DFT (r2SCAN) run on orthorhombic GeRuSe in Pmn2₁ finished: ε_inf = 19.3, ionic permittivity = 11.3, index of refraction = 4.40, birefringence = 0.642, below-bandgap Fresnel reflectance = 0.396, high-frequency polarizability α_∞ = 10.7 Å³ per formula unit
r2SCAN and r2SCAN+rVV10 run on triclinic Sr₂Te₂S₅ in P1̄ (remark: has imaginary modes) finished: ε_inf = 7.73, index of refraction = 2.78, birefringence = 1.148, below-bandgap Fresnel reflectance = 0.222, high-frequency polarizability α_∞ = 40.7 Å³ per formula unit, maximum polar LO phonon wavenumber = 352 1/cm
DFT (r2SCAN) run on olivine-type lithium magnesium orthophosphate finished: ε_inf = 2.58, ionic permittivity = 4.55, index of refraction = 1.61, birefringence = 0.018, below-bandgap Fresnel reflectance = 0.054, high-frequency polarizability α_∞ = 5.74 Å³ per formula unit
hybrid DFT (HSE06) run on tetragonal NbCu₂NdSr₂O₈ in I4/mcm finished: ε_inf = 4.78, index of refraction = 2.19, birefringence = 0.150, below-bandgap Fresnel reflectance = 0.139, high-frequency polarizability α_∞ = 23.5 Å³ per formula unit
hybrid DFT (HSE06) run on monoclinic K₄(CO₃)₂·3H₂O in C2/c finished: ε_inf = 2.24, index of refraction = 1.50, birefringence = 0.034, below-bandgap Fresnel reflectance = 0.040, high-frequency polarizability α_∞ = 16.8 Å³ per formula unit; vs experiment: refractive index 1.51 (at 589 nm, greatest principal value)
hybrid DFT (HSE06) run on cobaltite (cobalt arsenide sulfide) finished: ε_inf = 14.6, index of refraction = 3.83, birefringence = 0.077, below-bandgap Fresnel reflectance = 0.343, high-frequency polarizability α_∞ = 8.42 Å³ per formula unit
r2SCAN and r2SCAN+rVV10 run on hexagonal W₂Se₃S in P6̄m2 finished: ε_inf = 11.5, ionic permittivity = 0.11, index of refraction = 3.40, birefringence = 1.299, below-bandgap Fresnel reflectance = 0.297, high-frequency polarizability α_∞ = 22.3 Å³ per formula unit
hybrid DFT (HSE06) run on monoclinic strontium aluminosilicate in C2/c finished: ε_inf = 2.45, index of refraction = 1.56, birefringence = 0.011, below-bandgap Fresnel reflectance = 0.048, high-frequency polarizability α_∞ = 13.7 Å³ per formula unit; vs experiment: refractive index 1.5871 (at 589 nm, greatest principal value, immersion)